Simulation summary

formula & space group & case & theory & theoretical bandgap [eV] & expt. \\
\hline
TiNb$_2$AlC$_2$ & P3m1, trigonal & - & DFT-HSE06 & 0.00 & - \\
NbRuSb half-Heusler & - & -3.6% biaxial strain in the (001) plane & HSEsol & 0.78 & - \\
NbSn3S8 & P-3m1 & - & rVV10 & 0.00 & - \\
LiZnCl$_3$ & Cmc2$_1$, orthorhombic & - & HSE06+D3(BJ) & 5.87 & - \\
Ti$_2$Ag & I4/mmm, tetragonal & -2% uniaxial strain along [100] & DFT-r2SCAN & 0.00 & - \\
In$_3$Al$_2$P$_2$As$_3$ & R3m, rhombohedral & -0.5% biaxial strain in the (0001) plane & DFT-HSE06 & 1.24 & - \\
CdZnSnSe$_4$ & I-4, tetragonal & +2% biaxial strain in the (001) plane & DFT-r2SCAN & 1.30 & - \\
CsCaP & P4/nmm, tetragonal & +1% biaxial strain in the (001) plane & r²SCAN+D4 & 1.85 & - \\
Ca$_3$STe$_2$ & I4/mmm, tetragonal & - & MVS & 2.32 & - \\
Y$_2$ScInN$_4$ & Pmmm, orthorhombic & - & DFT-HSE06 & 1.75 & - \\
Yb$_4$Ag$_3$PtSb$_4$ & P-43m, cubic & - & DFT-PBEsol & 0.00 & - \\
CdZn$_2$HgSTe$_3$ & Amm2, orthorhombic & - & DFT-HSE06 & 0.93 & - \\
Y$_2$RuTe & R-3m, rhombohedral & - & DFT-HSE06 & 0.00 & - \\
In2CCl2 & P-3m1 & - & DFT-HSE06 & 0.76 & - \\
Be$_4$CdZn$_3$Se$_8$ & P3m1, trigonal & - & PBEsol+D3(BJ) & 1.40 & - \\
ordered ZnSe$_{0.5}$S$_{0.5}$ & P-4m2, tetragonal & - & DFT-HSE06 & 2.77 & - \\
AlCu & P6/mmm, hexagonal & -2.4% uniaxial strain along [1-100] & WC & 0.00 & unstrained AlCu (C2/m): band gap = 0 eV (metallic, no gap) \\
Hf3Si5C8 & P3m1 & on the lattice of Ti3Si5C8 & HISS & 1.58 & - \\
Cs$_6$OSe$_2$ & P-3m1, trigonal & on the lattice of Cs6OPo2 & DFT-HSE06 & 2.27 & - \\
silver(I) dicyanamide & Pnma, orthorhombic & - & DFT-PBEsol & 3.29 & - \\
Ba$_2$Br$_5$ & Ibam, orthorhombic & -2.25% biaxial strain in the (001) plane, other dimensions held & DFT-HSE06 & 0.00 & - \\
FrBa$_2$F$_5$ & I4/mmm, tetragonal & on the lattice of FrPb2F5 & DFT-HSE06 & 7.60 & - \\
3C-BaOsO$_3$ & - & at 4 GPa & DFT-r2SCAN & 0.00 & BaOsO3 (Pm-3m) at ambient pressure: band gap = 0 eV (a metal, no gap) \\
Ti2Mo2S5Te3 & P3m1 & +2.25% uniaxial strain along [1-100], other dimensions held & HSE06+D3(BJ) & 0.00 & - \\
ZrPtGe & P6$_3$mc, hexagonal & - & DFT-PBEsol & 0.00 & - \\
IrGa$_2$ & Immm, orthorhombic & - & rev-vdW-DF2 & 0.00 & - \\
ordered Sn$_{0.5}$Ge$_{0.5}$ & R-3m, rhombohedral & +2% biaxial strain in the (0001) plane & DFT-HSE06 & 0.00 & - \\
Cd$_2$GeSiP$_4$ & I-4, tetragonal & - & DFT-HSE06 & 2.08 & - \\
BSiSbN4 & R3 & on the lattice of BSiPN4 & DD-RSH-CAM & 6.26 & - \\
VW2N3 & Cm & - & DFT (LDA) & 0.00 & - \\
rhombohedral C$_{3}$InLuN$_{6}$ & R3c & - & DFT-PBEsol & 2.74 & - \\
Mo2TiTe6 & R-3 & - & BEEF-vdW & 0.00 & - \\